First-principles data

Q: What does r²SCAN give for Ba₂CaRuSe₆ (space group I4/m, tetragonal) (-2.4% (001) biaxial strain)?
A: The lattice parameter a is 6.605 Å, the c-axis lattice parameter is 12.22 Å, the volumetric mass density is 5.540 g/cc, the nearest-neighbor distance averaged over all atoms is 2.707 Å, the shortest center-to-vertex distance in the Ca coordination polyhedron is 2.731 Å and the maximum distance from Ca to its first-shell neighbors is 2.731 Å.

Task: estimate the r²SCAN result for ScZr₂Au₃Al₃ (space group Amm2, orthorhombic).
Answer: lattice parameter a 4.114 Å, b-axis length 11.78 Å, c-axis lattice parameter 6.872 Å, volumetric mass density 8.972 g/cc, nearest-neighbor distance averaged over all atoms 2.704 Å and shortest center-to-vertex distance in the Zr coordination polyhedron 2.874 Å

Q: What does PBEsol give for Fe2NiAlC (space group P4/mmm)?
A: The lattice parameter a is 3.706 Å, the c-axis lattice parameter is 3.735 Å, the volumetric mass density is 6.779 g/cc and the nearest-neighbor distance averaged over all atoms is 2.009 Å.

Q: What does r²SCAN give for Ge₆Si₃C (space group R3m, rhombohedral) (+1.2% (0001) biaxial strain)?
A: The lattice parameter a is 3.872 Å, the c-axis lattice parameter is 46.68 Å, the volumetric mass density is 4.372 g/cc, the nearest-neighbor distance averaged over all atoms is 2.297 Å, the shortest center-to-vertex distance in the C coordination polyhedron is 1.988 Å and the maximum distance from C to its first-shell neighbors is 1.988 Å.

Task: estimate the r²SCAN result for η-AuSn₄ (space group Ccce, orthorhombic) (initial space group Ccce).
Answer: lattice parameter a 6.492 Å, b-axis length 12.04 Å, c-axis lattice parameter 6.535 Å, volumetric mass density 8.737 g/cc, nearest-neighbor distance averaged over all atoms 2.893 Å and shortest interatomic distance involving Au 2.893 Å
When AuSn4 (Ccce) is measured, a = 6.547, b = 11.757, c = 6.496 Å (X-ray diffraction, on the paper's own axes). When AuSn4 (η, PtSn4 type, Aea2) is measured, the density is 9.2 g/cm³.

Q: What does HSE06+D3 give for thiourea (CH₄N₂S) (space group Pnma, orthorhombic)?
A: The lattice parameter a is 7.443 Å, the b-axis length is 8.487 Å, the c-axis lattice parameter is 5.475 Å, the volumetric mass density is 1.462 g/cc and the nearest-neighbor distance averaged over all atoms is 1.139 Å.
In experiments on CH4N2S (Pnma), a = 7.657, b = 8.588, c = 5.485 Å (diffraction, on the paper's own axes).

Q: What does r²SCAN give for Cu₃AuAg₆ (space group C2, monoclinic)?
A: The lattice parameter a is 4.850 Å, the b-axis length is 14.12 Å, the c-axis lattice parameter is 4.847 Å, the volumetric mass density is 10.94 g/cc, the nearest-neighbor distance averaged over all atoms is 2.744 Å and the lattice angle β of the conventional cell is 108.9 degrees.

Task: estimate the PBEsol result for BaSrTi₂O₆ (space group P4mm, tetragonal) (-0.8% (001) biaxial strain).
Answer: lattice parameter a 3.897 Å, c-axis lattice parameter 7.998 Å, volumetric mass density 5.696 g/cc, nearest-neighbor distance averaged over all atoms 2.069 Å, shortest center-to-vertex distance in the Ti coordination polyhedron 1.838 Å and maximum distance from Ti to its first-shell neighbors 2.201 Å

Q: What does HSE06 give for BaSi7P10 (space group P1) (-0.8% biaxial strain in the (001) plane)?
A: The lattice parameter a is 6.144 Å, the b-axis length is 8.060 Å, the c-axis lattice parameter is 8.205 Å, the volumetric mass density is 2.939 g/cc, the nearest-neighbor distance averaged over all atoms is 2.287 Å and the shortest center-to-vertex distance in the P coordination polyhedron is 2.185 Å.
In experiments on BaSi7P10 (P1), a = 6.154, b = 8.042, c = 8.14 Å (single crystal, single-crystal X-ray diffraction, on the paper's own axes).

Task: estimate the r²SCAN result for Hf₃B₄ (space group Immm, orthorhombic) (at 10 GPa).
Answer: lattice parameter a 3.139 Å, b-axis length 3.445 Å, c-axis lattice parameter 14.40 Å, volumetric mass density 12.34 g/cc, nearest-neighbor distance averaged over all atoms 2.098 Å and shortest center-to-vertex distance in the Hf coordination polyhedron 2.449 Å

Task: estimate the r²SCAN result for La₄RhAg₂In (space group R3̄m, rhombohedral).
Answer: lattice parameter a 5.388 Å, c-axis lattice parameter 25.84 Å, volumetric mass density 7.583 g/cc and nearest-neighbor distance averaged over all atoms 3.092 Å

Q: What does HSE06+D3 give for C₂N₂Te₂ (space group P2₁2₁2₁, orthorhombic) (at 1 GPa)?
A: The lattice parameter a is 5.115 Å, the b-axis length is 6.466 Å, the c-axis lattice parameter is 16.57 Å, the volumetric mass density is 3.723 g/cc, the nearest-neighbor distance averaged over all atoms is 1.458 Å and the shortest center-to-vertex distance in the C coordination polyhedron is 1.159 Å.

Task: estimate the r²SCAN result for TaMoRh₈ (space group Cmmm, orthorhombic) (-2% (001) biaxial strain).
Answer: lattice parameter a 3.778 Å, b-axis length 18.83 Å, c-axis lattice parameter 3.940 Å, volumetric mass density 13.04 g/cc, nearest-neighbor distance averaged over all atoms 2.651 Å and shortest center-to-vertex distance in the Rh coordination polyhedron 2.601 Å

Q: What does HSE06 give for Ba₂AgSbO₆ (space group I4/m, tetragonal) (uniaxially strained by -2.4% along [001])?
A: The lattice parameter a is 5.620 Å, the c-axis lattice parameter is 9.081 Å, the volumetric mass density is 6.951 g/cc, the nearest-neighbor distance averaged over all atoms is 2.138 Å, the shortest center-to-vertex distance in the Ag coordination polyhedron is 2.008 Å and the maximum distance from Ag to its first-shell neighbors is 2.008 Å.

Q: What does HSE06 give for Ru₂As₂TeSe (space group P1̄, triclinic) (at 4 GPa)?
A: The lattice parameter a is 6.139 Å, the b-axis length is 6.151 Å, the c-axis lattice parameter is 6.218 Å, the volumetric mass density is 8.603 g/cc, the nearest-neighbor distance averaged over all atoms is 2.438 Å and the shortest center-to-vertex distance in the Ru coordination polyhedron is 2.369 Å.

Task: estimate the PBEsol result for L12 LaSn₃ (space group Pm3̄m, cubic).
Answer: lattice parameter a 4.730 Å, volumetric mass density 7.766 g/cc and nearest-neighbor distance averaged over all atoms 3.345 Å
As measured, LaSn3 (Pm-3m) has a = 4.774 Å (quoted from Gambino et al.).

Q: What does r²SCAN give for CuAlSTe (space group C2, monoclinic)?
A: The lattice parameter a is 8.039 Å, the b-axis length is 11.19 Å, the c-axis lattice parameter is 5.677 Å, the volumetric mass density is 4.597 g/cc and the nearest-neighbor distance averaged over all atoms is 2.387 Å.

Q: What does r²SCAN give for Mn₅CoNi (space group R3m, rhombohedral) (+2% (0001) biaxial strain)?
A: The lattice parameter a is 2.493 Å, the c-axis lattice parameter is 41.57 Å, the volumetric mass density is 8.737 g/cc, the nearest-neighbor distance averaged over all atoms is 2.424 Å, the shortest center-to-vertex distance in the Co coordination polyhedron is 2.404 Å and the maximum distance from Co to its first-shell neighbors is 2.493 Å.

Q: What does r2SCAN+D3(BJ) give for C₁₀H₄Br₂N₄S₄ (space group P2₁/c, monoclinic) (at 4 GPa)?
A: The lattice parameter a is 10.74 Å, the b-axis length is 6.113 Å, the c-axis lattice parameter is 9.839 Å, the volumetric mass density is 2.578 g/cc, the nearest-neighbor distance averaged over all atoms is 1.343 Å and the shortest center-to-vertex distance in the H coordination polyhedron is 1.074 Å.
In the lab, C10H4Br2N4S4 (P21/c) shows a = 11.234, b = 6.05, c = 11.38 Å (single crystal, 296 K, single-crystal X-ray diffraction, on the paper's own axes).

Task: estimate the r²SCAN result for HfNi₂Si₂ (space group I4/mmm, tetragonal) (uniaxially strained by -1% along [110]).
Answer: lattice parameter a 3.706 Å, c-axis lattice parameter 9.653 Å, volumetric mass density 8.821 g/cc, nearest-neighbor distance averaged over all atoms 2.364 Å, shortest center-to-vertex distance in the Si coordination polyhedron 2.244 Å and maximum distance from Si to its first-shell neighbors 2.295 Å

Q: What does r²SCAN give for Cu2ZnSi2 (space group C2/m) (+2% biaxial strain in the (001) plane)?
A: The lattice parameter a is 5.249 Å, the b-axis length is 6.524 Å, the c-axis lattice parameter is 4.503 Å, the volumetric mass density is 5.541 g/cc, the nearest-neighbor distance averaged over all atoms is 2.410 Å and the shortest center-to-vertex distance in the Cu coordination polyhedron is 2.388 Å.

Q: What does HSE06 give for NaGaTe₂ (space group P4̄m2, tetragonal)?
A: The lattice parameter a is 4.289 Å, the c-axis lattice parameter is 7.464 Å, the volumetric mass density is 4.209 g/cc, the nearest-neighbor distance averaged over all atoms is 2.750 Å, the shortest center-to-vertex distance in the Te coordination polyhedron is 2.649 Å and the maximum distance from Te to its first-shell neighbors is 2.649 Å.

Task: estimate the r²SCAN result for Ga₃Al₅As₈ (space group Cm, monoclinic) (uniaxially strained by +2.25% along [001]).
Answer: lattice parameter a 13.93 Å, b-axis length 7.974 Å, c-axis lattice parameter 7.104 Å, volumetric mass density 4.237 g/cc, nearest-neighbor distance averaged over all atoms 2.459 Å and shortest center-to-vertex distance in the Al coordination polyhedron 2.454 Å

Q: What does r²SCAN give for La4AgS7 (space group C2/m) (+2.4% biaxial strain in the (010) plane)?
A: The lattice parameter a is 15.74 Å, the b-axis length is 4.800 Å, the c-axis lattice parameter is 10.96 Å, the volumetric mass density is 4.729 g/cc, the nearest-neighbor distance averaged over all atoms is 2.694 Å and the shortest center-to-vertex distance in the La coordination polyhedron is 2.769 Å.

Q: What does HSE06 give for Hg2MgSTe2 (space group I-4m2) (-0.5% biaxial strain in the (110) plane)?
A: The lattice parameter a is 4.486 Å, the c-axis lattice parameter is 18.73 Å, the volumetric mass density is 6.280 g/cc, the nearest-neighbor distance averaged over all atoms is 2.697 Å, the shortest center-to-vertex distance in the S coordination polyhedron is 2.623 Å and the maximum distance from S to its first-shell neighbors is 2.623 Å.

Q: What does PBEsol give for Fe₃InSn₂ (space group P6/mmm, hexagonal)?
A: The lattice parameter a is 5.239 Å, the c-axis lattice parameter is 4.346 Å, the volumetric mass density is 8.355 g/cc, the nearest-neighbor distance averaged over all atoms is 2.629 Å, the shortest center-to-vertex distance in the In coordination polyhedron is 2.619 Å and the maximum distance from In to its first-shell neighbors is 2.619 Å.

Q: What does r2SCAN+D3(BJ) give for Ni₂TeSe₃ (space group R3̄m, rhombohedral)?
A: The lattice parameter a is 7.097 Å, the c-axis lattice parameter is 16.56 Å, the volumetric mass density is 6.647 g/cc and the nearest-neighbor distance averaged over all atoms is 2.400 Å.

Task: estimate the r²SCAN result for Zr₄N₅ (space group C2/m, monoclinic).
Answer: lattice parameter a 10.78 Å, b-axis length 3.223 Å, c-axis lattice parameter 8.121 Å, volumetric mass density 6.074 g/cc, nearest-neighbor distance averaged over all atoms 2.158 Å and lattice angle β of the conventional cell 122.6 degrees

Q: What does r²SCAN give for Y2W (space group I4/mmm) (at 4 GPa)?
A: The lattice parameter a is 3.296 Å, the c-axis lattice parameter is 13.70 Å, the volumetric mass density is 8.075 g/cc, the nearest-neighbor distance averaged over all atoms is 2.986 Å, the shortest center-to-vertex distance in the Y coordination polyhedron is 2.986 Å and the maximum distance from Y to its first-shell neighbors is 2.986 Å.

Q: What does r²SCAN give for CuZrF₆ (space group I4/m, tetragonal)?
A: The lattice parameter a is 5.490 Å, the c-axis lattice parameter is 8.345 Å, the volumetric mass density is 3.549 g/cc and the nearest-neighbor distance averaged over all atoms is 1.950 Å.

Task: estimate the PBEsol result for MoNi₃ (space group P6₃/mmc, hexagonal).
Answer: lattice parameter a 5.017 Å, c-axis lattice parameter 4.210 Å, volumetric mass density 9.845 g/cc and nearest-neighbor distance averaged over all atoms 2.508 Å

Q: What does PBEsol give for CoPd (space group R3̄m, rhombohedral) (at 3 GPa)?
A: The lattice parameter a is 2.626 Å, the c-axis lattice parameter is 12.62 Å, the volumetric mass density is 10.93 g/cc, the nearest-neighbor distance averaged over all atoms is 2.593 Å, the shortest center-to-vertex distance in the Pd coordination polyhedron is 2.593 Å and the maximum distance from Pd to its first-shell neighbors is 2.626 Å.